Simulation summary

At the GGA-PBEsol level, TcSi (P2₁3) shows a Poisson's ratio (Hill) of 0.301, a longitudinal sound speed in the polycrystalline material of 7.106 km s⁻¹, an isotropic aggregate VS of 3.794 km s⁻¹ and a Debye temperature derived from elastic moduli of 533.7 K.
At the GGA-PBE level, B1 lithium chloride (P = 7.5 GPa) shows a Poisson's ratio (Hill) of 0.259, a longitudinal sound speed in the polycrystalline material of 6.685 km s⁻¹, an isotropic aggregate VS of 3.815 km s⁻¹ and a Debye temperature derived from elastic moduli of 518.0 K. When LiCl (Fm-3m) at ambient pressure is measured, the Debye temperature is 422 K (calorimetric, limit T to 0 K). When LiCl (NaCl structure, Fm-3m) at ambient pressure is measured, the transverse speed of sound is 3.058 km/s (polycrystal, derived from elastic constants and density, VRH average). When LiCl (rock salt, Fm-3m) at ambient pressure is measured, the Poisson's ratio is 0.248 (295 K, Hill average of measured single-crystal constants, ultrasonic pulse) and the longitudinal speed of sound is 5.256 km/s (295 K, Hill average of single-crystal constants, ultrasonic pulse).
At the GGA-PBEsol level, rock-salt cesium fluoride (Fm3̄m) shows a Poisson's ratio (Hill) of 0.316, a longitudinal sound speed in the polycrystalline material of 2.920 km s⁻¹, an isotropic aggregate VS of 1.515 km s⁻¹ and a Debye temperature derived from elastic moduli of 169.4 K. When it is measured, the Poisson's ratio is 0.323 (NaCl structure, polycrystal, 298 K, Voigt-Reuss-Hill average of single-crystal constants, from single-crystal elastic constants) and the Debye temperature is 245 K (from measurements near half the Debye temperature).
According to GGA-PBEsol, AlN (F-43m) has a Poisson's ratio (Hill) of 0.253, a longitudinal sound speed in the polycrystalline material of 10.54 km s⁻¹, an isotropic aggregate VS of 6.061 km s⁻¹ and a Debye temperature derived from elastic moduli of 915.1 K. Experiment gives AlN (P63mc) a longitudinal speed of sound of 10.72 km/s (ceramic, hot pressed, 2 um grains, 1% voids) and a transverse speed of sound of 6.396 km/s (single crystal, average of measured single-crystal elastic constants). Experiment gives AlN (wurtzite, P63mc) a Poisson's ratio of 0.239 and a Debye temperature of 1150 K.
According to GGA-PBEsol, antifluorite sodium selenide (Fm3̄m) has a Poisson's ratio (Hill) of 0.248, a longitudinal sound speed in the polycrystalline material of 4.130 km s⁻¹, an isotropic aggregate VS of 2.392 km s⁻¹ and a Debye temperature derived from elastic moduli of 266.8 K.
According to GGA-PBEsol, magnesium aluminate spinel has a Poisson's ratio (Hill) of 0.280, a longitudinal sound speed in the polycrystalline material of 9.523 km s⁻¹, an isotropic aggregate VS of 5.263 km s⁻¹ and a Debye temperature derived from elastic moduli of 823.5 K. In experiments on it, the Poisson's ratio is 0.28 (300 K, isotropic aggregate average, from elastic constants), the longitudinal speed of sound is 9.76 km/s (spinel, single crystal, 298 K, Hill average from single-crystal elastic constants), the transverse speed of sound is 5.471 km/s (spinel, single crystal, 298 K, Hill average from single-crystal elastic constants, ultrasonic pulse) and the Debye temperature is 879 K (spinel, 298 K, from elastic constants, from room-temperature elastic data).
At the PBE+D3(BJ) level, ordered Ge₀.₅Si₀.₅C (P6̄m2) (-1% [11̄00] uniaxial strain) shows a Poisson's ratio (Hill) of 0.257.
At the GGA-PBEsol level, CdAl2O4 (Fd-3m) (on the lattice of ZnAl2O4) shows a Poisson's ratio (Hill) of 0.411, a longitudinal sound speed in the polycrystalline material of 7.929 km s⁻¹, an isotropic aggregate VS of 3.086 km s⁻¹ and a Debye temperature derived from elastic moduli of 492.1 K.
At the GGA-PBEsol level, rock-salt ScAs (Fm-3m) shows a Poisson's ratio (Hill) of 0.246, a longitudinal sound speed in the polycrystalline material of 5.808 km s⁻¹, an isotropic aggregate VS of 3.371 km s⁻¹ and a Debye temperature derived from elastic moduli of 411.5 K.
According to GGA-PBEsol, B1 hafnium carbide has a Poisson's ratio (Hill) of 0.202, a longitudinal sound speed in the polycrystalline material of 6.266 km s⁻¹, an isotropic aggregate VS of 3.831 km s⁻¹ and a Debye temperature derived from elastic moduli of 546.4 K. In experiments on it, the Poisson's ratio is 0.16 and the Debye temperature is 553 K (from elastic constants, per gram-atom of alloy).
According to GGA-PBE, rock-salt strontium sulfide has a Poisson's ratio (Hill) of 0.228, a longitudinal sound speed in the polycrystalline material of 5.066 km s⁻¹, an isotropic aggregate VS of 3.008 km s⁻¹ and a Debye temperature derived from elastic moduli of 327.6 K.
According to GGA-PBEsol, inverse perovskite potassium auride oxide has a Poisson's ratio (Hill) of 0.253, a longitudinal sound speed in the polycrystalline material of 3.136 km s⁻¹, an isotropic aggregate VS of 1.804 km s⁻¹ and a Debye temperature derived from elastic moduli of 196.0 K.
According to GGA-PBEsol, rock-salt LaP (Fm-3m) has a Poisson's ratio (Hill) of 0.254, a longitudinal sound speed in the polycrystalline material of 5.115 km s⁻¹, an isotropic aggregate VS of 2.936 km s⁻¹ and a Debye temperature derived from elastic moduli of 324.9 K.
At the GGA-PBEsol level, zinc oxide (ZnO) (F4̄3m) (+2.4% [110] uniaxial strain) shows a Poisson's ratio (Hill) of 0.374, a longitudinal sound speed in the polycrystalline material of 5.843 km s⁻¹, an isotropic aggregate VS of 2.622 km s⁻¹ and a Debye temperature derived from elastic moduli of 386.3 K. As measured, unstrained ZnO (P63mc) has a Poisson's ratio of 0.34 and a transverse speed of sound of 2.72 km/s. As measured, unstrained ZnO (hexagonal, point group 6mm, P63mc) has a longitudinal speed of sound of 6400 m/s, or 6.4 km/s (single crystal, extensional mode). As measured, unstrained ZnO (wurtzite, P63mc) has a Debye temperature of 415.8 K (single crystal, 293 K, from elastic constants, ultrasonic pulse).
At the GGA-PBEsol level, rock-salt NaCl (Fm-3m) shows a Poisson's ratio (Hill) of 0.255, a longitudinal sound speed in the polycrystalline material of 4.620 km s⁻¹, an isotropic aggregate VS of 2.650 km s⁻¹ and a Debye temperature derived from elastic moduli of 313.3 K. Experiment gives NaCl (Fm-3m) a Poisson's ratio of 0.254 (rock salt, 300 K, Hill average of measured single-crystal constants, ultrasonic pulse), a longitudinal speed of sound of 4.55 km/s (halite, isotropic polycrystalline average), a transverse speed of sound of 2.59 km/s (halite) and a Debye temperature of 308 K (mostly from low-temperature calorimetry).
At the GGA-PBEsol level, fcc calcium shows a Poisson's ratio (Hill) of 0.300, a longitudinal sound speed in the polycrystalline material of 4.208 km s⁻¹, an isotropic aggregate VS of 2.250 km s⁻¹ and a Debye temperature derived from elastic moduli of 217.7 K. As measured, it has a Poisson's ratio of 0.31 (polycrystal, 295 K), a longitudinal speed of sound of 4180 m/s (fcc (A1), 348 K), a transverse speed of sound of 2.49 km/s and a Debye temperature of 230 K (fcc, 298 K, calorimetric).